Computed values

formula	space group	system	method	remark	result	experimental value
tetragonal K2FeGeTe4	I-42m	ε_[001] = +0.5%, uniaxial	DFT-r2SCAN	without LO-TO splitting	top zone-centre optical mode 257 cm⁻¹	-
tetragonal TiAu2	I4/mmm	ε_[100] = +1.6%, uniaxial	MACE-MPA-0 (machine-learned potential)	-	volume 17.3 Å3/atom	unstrained TiAu2 (I4/mmm): volume = 16.74 Å³/atom (diffraction)